Computed values

- AgLaSeSO<sub>8</sub> [P3m1, #156]: PBEsol volume 15.6 Å³ per atom
- AgBaF<sub>6</sub> [C2/m, #12]: PET-MAD-S 1.6 (machine-learned potential) volume 14.8 Å³ per atom
- Cu<sub>2</sub>LaO<sub>4</sub> [I4<sub>1</sub>/a, #88]: PBEsol volume 11.8 Å³ per atom
- Zr<sub>3</sub>Sr<sub>2</sub>O<sub>8</sub> [C2/m, #12], at 8 GPa: SevenNet-0+D3(BJ) (machine-learned potential) volume 14.5 Å³ per atom
- Fe<sub>4</sub>Si<sub>3</sub>Ge<sub>3</sub> [C222, #21], +1.5% uniaxial strain parallel to [001]: r2SCAN volume 12.6 Å³ per atom
- ZnGeN2 [R-3m]: r2SCAN volume 13.4 Å³ per atom; vs experiment: ZnGeN2 (Pna21): volume 11.40 Å³/atom (diffraction)
- Pb<sub>3</sub>Sn<sub>3</sub>STe<sub>5</sub> [Cm, #8], (001) biaxial strain, ε = -1.6%: PET-MAD-S 1.6 (machine-learned potential) volume 32.3 Å³ per atom
- MnPdSrGe<sub>2</sub> [I-4m2, #119]: LDA volume 18.2 Å³ per atom
- C<sub>10</sub>F<sub>8</sub>N<sub>2</sub> [P2<sub>1</sub>/c, #14]: rVV10 volume 12.8 Å³ per atom
- Ni<sub>7</sub>Rh<sub>3</sub> [C2/m, #12], (100) biaxial strain, ε = -2%: MACE-MPA-0 (machine-learned potential) volume 11.8 Å³ per atom
- NaSrRhF6 [P312, #149], biaxial ε_∥ = +1.6%, (0001) plane: PET-MAD-S 1.6 (machine-learned potential) volume 15.2 Å³ per atom
- In5GaNAs5 [Cm]: PBEsol volume 24.8 Å³ per atom